formula  symmetry  method  atomic volume [Å3/atom]  lab value
AlGeTe  #166  r²SCAN+rVV10  28  -
KHf₁₂B₁₆Bi₇  #160  r²SCAN+rVV10  16  -
TaNdO₄  #14  PBE0  13  TaNdO4 (C2/c): volume 13.06 Å³/atom (diffraction)
K₂SnAs₂O₈  #147  r²SCAN  16  -
Fe3Co2B2  Cmmm  r²SCAN  10  -
scheelite-type BaWO4  I41/a  r²SCAN+rVV10  17  -
Pd₃As₂  #72  r²SCAN  17  -
V₃SnPb₂SrTlO₁₂  #2  r²SCAN  17  -
CoNi8Cu6  P-3m1  r²SCAN  11  -
La₈SiTe₇  #225  r²SCAN+rVV10  33  -
edgarbaileyite (Hg₆Si₂O₇)  -  r²SCAN  17  volume 16.74 Å³/atom (diffraction)
MnPd4In  P2/m  r²SCAN  16  -
La3YSi4O13  P-1  r²SCAN  13  -
Mn3SnSb  C2/m  r²SCAN  19  -
Nb₃Ba₄F₂₀  #9  r²SCAN  16  -
BaCuGa  P4/nmm  r²SCAN  30  -
Zr8C7  Fm-3m  r²SCAN  14  -
Ti3TaNbC4N  Cm  r²SCAN  10  -
YPd3S4  Pm-3n  r²SCAN  19  -
TaSnGdO₆  #33  r²SCAN  13  -
NaZr2N3  P-3m1  r²SCAN  13  -
Mo₂NbCuSe₆  #6  r²SCAN+rVV10  20  -
Nb₃ScO₆  #193  r²SCAN  12  -
ZrSi₂N₄  #166  r²SCAN  11  -